Computed values

crystal  symmetry  functional  remark  E_f [eV/atom]  experiment
β-Ta₂N  -  DFT (LDA)  -  -1.20  formation enthalpy = -270.7 kJ/mol (298.15 K, combustion bomb calorimetry)
ordered Ta₂Mo₀.₅W₀.₅  Cmmm  DFT-HSE06  -  -0.06  -
ordered W₀.₅Mo₀.₅Ge₂  Cmmm  SevenNet-0 (machine-learned potential)  -  -0.12  -
ordered K₀.₂₅Na₀.₂₅Li₀.₅BeSb₀.₅P₀.₅  Cm  optB88-vdW  doubtful: it includes the strain energy of another functional's geometry  -0.39  -
Pb4S7O  P1  rev-vdW-DF2  doubtful: it includes the strain energy of another functional's geometry  -0.47  -
Cu₂ZnI₄  P4̄2m  revTPSS  -  -0.31  -
Zn2Sn2BiP2As  C2  optB88-vdW  doubtful: it includes the strain energy of another functional's geometry  -0.08  -
ordered In₀.₇₅Al₀.₂₅As₀.₇₅Sb₀.₂₅  R3m  DFT-HSE06  -  -0.32  -
AgHgPS4  Pc  DFT-r2SCAN  -  -0.29  -
Mg₂WCu₃  P4/mmm  DFT-PBEsol  -  0.13  -
Nb2AsP  Pc  DFT-r2SCAN  -  -0.94  -
Cs₂Rb₂TeHI  Imm2  DFT-PBEsol  -  -0.96  -